DFT (r2SCAN) predicts that a ZrC53(110) slab (F-43m, #216) has an E_surf of 2.59 J/m^2.

hybrid DFT (HSE06) gives Rb3Al11O18 (P21/m, #11) a calculated VBM–CBM gap of 4.91 eV.

DFT (PBEsol) predicts that a La5ThAlGe5(010) slab (P21/m, #11) has a work function φ of 2.85 eV.

DFT (r2SCAN) predicts that ordered Ta0.25Nb1.75O5 (Immm, #71) has an average volume per atom of 14.2 A^3/atom.

hybrid DFT (HSE06) predicts that Cs2GeSe3 (C2/m, #12) has a calculated min. direct gap of 2.78 eV, a calculated band gap with SOC of 2.68 eV, a crystallographic density D_x of 4.00 g/cm^3 and a formation energy ΔE_cp relative to the most competing phases of -30 meV atom⁻¹. Experiment gives Cs2GeSe3 (monoclinic) a density of 4.248 g/cm³ (calculated from X-ray cell).

DFT (r2SCAN) predicts that magnesium dihydride (MgH2) (P-3m1, #164) has a calculated VBM–CBM gap of 4.78 eV.

DFT (r2SCAN) predicts that Sc2Zr4Pb2C5 (P-3m1, #164) has a formation energy per atom of -0.65 eV per atom.

DFT (r2SCAN) predicts that a Nb3W2Si3C(21-30) slab (P63/mcm, #193) has an E_surf of 2.39 J/m^2.

learned potential, on a structure that it relaxed and DFT didn't predicts that the (0001) surface of Na2Mg3W5N10 (R3m) has a MLIP adsorption energy of H (MLIP-relaxed structure, no DFT relaxation) of -1.58 eV, a MLIP adsorption energy of Cl (MLIP-relaxed structure, no DFT relaxation) of -1.63 eV and a hydrogen adsorption energy minus chlorine adsorption energy from a machine-learning force field (MLFF), on an MLFF-optimised structure not optimised by DFT of 0.05 eV.

DFT (r2SCAN) gives Ti4Ta2C5 (C2/m, #12) a magnetic moment of 0.00 μB/atom.

DFT (r2SCAN) gives Ta9Zn2 (P-1, #2) a formation energy per atom of 0.03 eV per atom.

RPBE predicts that Ir2SnSi2 (I4/mmm, #139) (remark: on (001)) has a RPBE potential of zero charge U_PZC of -0.67 V and an electrochemical double layer capacitance per unit area at the RPBE level of 15.9 μF/cm².

DFT (r2SCAN) gives the (001) surface of WMoS4 (Pnma) an E_surf of 0.03 J/m^2.

DFT (r2SCAN) predicts that BeAl2SiAs4 (I-42m, #121) has a formation energy per atom of -0.43 eV per atom.

DFT (PBEsol) gives LiAl7O2N6 (P2/m) a formation energy per atom of -1.78 eV per atom.

DFT (r2SCAN) gives a Zr2N2Te(01-11) slab (P-3m1, #164) a work function φ of 4.48 eV.

DFT (r2SCAN) predicts that Fe2BeB2 (P4/mbm, #127) has an elastic shear modulus of 170 GPa and a Young's modulus E of 412 GPa.

a learned potential, on slabs that it relaxed and DFT didn't predicts that Ba4Sr5Mn8TiO27 (R3m) has a ⟨γ⟩_Wulff (MLIP-relaxed slabs, not DFT-relaxed) of 1.02 J/m^2, an area fraction of the dominant facet family in the Wulff shape (MLIP-relaxed slabs, no DFT relaxation) of 60 %, a flatness of the Wulff construction from slabs optimized with a machine-learned interatomic potential and not with DFT of 1, an elongation of the Wulff polyhedron based on surface slabs relaxed by a machine-learned force field instead of DFT of 1.85 and a Wulff particle sphericity Ψ (surface slabs relaxed by a machine-learning force field, not DFT) of 0.89.

hybrid DFT (HSE06) gives SrAgSF (P4/nmm, #129) a calculated min. direct gap of 2.37 eV and a calculated band gap with SOC of 2.36 eV.

hybrid DFT (HSE06) predicts that MoReON3H2 (Pm) has a calculated min. direct gap of 2.71 eV.

r2SCAN+rVV10 gives lead sulphide (PbS) (P4/mnc, #128) an average volume per atom of 26.3 A^3/atom. In the lab, PbS (Fm-3m) shows a volume of 26.06 Å³/atom (250 K, diffraction).

the study of adsorption in HSE06+D4 (starting from r2SCAN's structures) predicts that a Ni6Pd5Ge6(001) slab (Cmm2, #35) (remark: on one of two sides that nearly tie) has a CO adsorption energy (HSE06+D4) of -1.02 eV.

r2SCAN+rVV10 predicts that copper chromate (CuCrO4) (Pnma, #62) has a formation energy per atom of -1.48 eV per atom.

DFT (r2SCAN) predicts that CaPt6Hg3B2 (P6/mmm, #191) has a formation energy per atom of -0.49 eV per atom.